Calculated properties

Ni2Si [Pnma], +1.5% biaxial strain in the (001) plane | DFT-PBEsol | average volume per atom: 10.8 Å3/atom; vs experiment: unstrained Ni2Si (Pnma): volume 10.92 Å³/atom (diffraction)